Simulation summary

At the MS-B86bl level, Eu2Au4GaGe3 (No. 115) shows a total magnetic moment per atom of 1.4 μB per atom.

At the PBEsol level, Cd3ZnSSe3 (P3m1) shows a C33 of 100.3 GPa, a C44 of 14.33 GPa, a νH of 0.365, a longitudinal wave speed cL in a polycrystal of 3.781 km s⁻¹, a polycrystalline shear wave velocity of 1.744 km s⁻¹ and a θD^el of 197.7 K.

At the HSE06+D3(BJ) level, C10H12N2 (No. 2) shows a calculated minimum vertical band gap of 4.075 eV.

According to PBEsol, La3Co2Zn2 (C2/m) has a formation energy from the elements of -0.2 eV atom⁻¹.

At the WC level, YNiZn4 (No. 216) shows a calculated VBM–CBM gap of 0.0 eV.

According to LDA, Magnéli phase V9O17 has an electron spin polarization in an energy window around EF of 66.12 %.

At the HSE06+D3 level, CH3Cl3Sn (No. 62) (at 2 GPa) shows a calculated minimum vertical band gap of 5.153 eV.

At the PET-OMAD-S (machine-learned potential) level, InGa5BP7 (No. 160) shows an average volume per atom of 20 Å^3/atom.

According to r2SCAN, Hf3TaSn2 (No. 164) (on the lattice of Ti3TaSn2) has a bulk elastic modulus of 220 GPa.

At the r2SCAN level, LiSe (No. 64) shows an average volume per atom of 20 Å^3/atom.

At the r2SCAN level, Mo6AlSi (No. 123) shows an average volume per atom of 15 Å^3/atom.

At the WC level, Li2PbNb2O7 (No. 139) shows an average volume per atom of 12 Å^3/atom.

At the SevenNet-0 (machine-learned potential) level, ordered HfS1.25Te0.75 (No. 156) (remark: doubtful: it includes the strain energy of another functional's geometry) shows a formation energy from the elements of -1.3 eV atom⁻¹.

At the HSE06 level, AlPb2TaO6 (No. 225) (remark: doubtful: it includes the strain energy of another functional's geometry) shows a formation energy from the elements of -2.3 eV atom⁻¹.

According to HSE06, ordered Mo0.25W0.75Rh2 (No. 6) has a density of states within about 0.4 eV of the Fermi energy of 0.532 states/eV per atom.

At the HSEsol level, Cu2As2O7 (No. 12) (+1.6% uniaxial strain along [001]) shows a total magnetic moment per atom of 0.2 μB per atom.

At the DD-PBE0 level, C26H18Se2 (No. 2) (at 1 GPa) shows a calculated minimum vertical band gap of 3.406 eV.

According to AM05, In2Al4As5Bi (No. 156) (-0.75% biaxial strain in the (0001) plane) has an average volume per atom of 26 Å^3/atom.

At the SevenNet-0 (machine-learned potential) level, ZrGeO4 (No. 47) shows a formation energy from the elements of -2.4 eV atom⁻¹.

According to r²SCAN+D3(BJ), BiTaSe4 (No. 12) has an average volume per atom of 27 Å^3/atom.

According to AM05, Pb3FeNb2O9 (No. 164) has a total magnetic moment per atom of 0.3 μB per atom.

At the HSE06 level, Zn3Al2S5Se (R3) shows a formation energy from the elements of -1.0 eV atom⁻¹.

At the PBEsol level, ScAl3B2N6 (P3m1) (at 10 GPa) shows an electron effective mass of 0.93 mₑ.

At the r2SCAN level, ordered Hg0.5Zn0.5S0.5Se0.5 (No. 10) (on the lattice of CdZnSSe) shows a density of states within about 0.2 eV of the Fermi energy of 0.270 states/eV per atom.

According to OFR2, gamma′-Cu3Al (remark: doubtful: it includes the strain energy of another functional's geometry) has a formation energy from the elements of -0.2 eV atom⁻¹. In the lab, Cu3Al (phase not stated) shows a formation enthalpy of -16.8 kcal/mol (298 K).

According to PBEsol, Ti2Pt2InSb (No. 122) (+2.4% biaxial strain in the (001) plane) (remark: doubtful) has an electron effective mass of 0.77 mₑ.

At the r2SCAN level, Mg2LuSbO6 (No. 146) (on the lattice of Mg2ScSbO6) shows a C13 of 121.3 GPa, a C33 of 279.9 GPa, a C44 of 105.9 GPa, a νH of 0.287, a longitudinal wave speed cL in a polycrystal of 6.870 km s⁻¹ and a polycrystalline shear wave velocity of 3.757 km s⁻¹.

At the r²SCAN+D3(BJ) level, Nb3TeBr7 (No. 156) shows a crystallographic density Dx of 5.356 g/cc, an average nearest-neighbor distance of 2.632 angstrom, a lattice parameter along the a axis of 7.184 angstrom, a lattice parameter c of 6.699 angstrom and an avg. 1NN shell distance (Br site) of 2.668 angstrom.

At the SevenNet-0 (machine-learned potential) level, VMn3Pd12 (No. 123) shows a lowest zone-center optical phonon frequency (negative if imaginary) of 46.67 cm⁻¹.

According to HSE06, Sb2SSe2 (No. 164) has a calculated minimum vertical band gap of 0.328 eV. In the lab, Sb2SSe2 (alloy, Pnma) shows a band gap of 1.25 eV (nanostructure, optical absorption).

According to r²SCAN+D3(BJ), SnP2O6F2 (No. 147) has an electron effective mass of 0.74 mₑ.

According to WC, Rb2VBr5 (No. 107) (-1.6% uniaxial strain along [001]) has a total magnetic moment per atom of 0.2 μB per atom.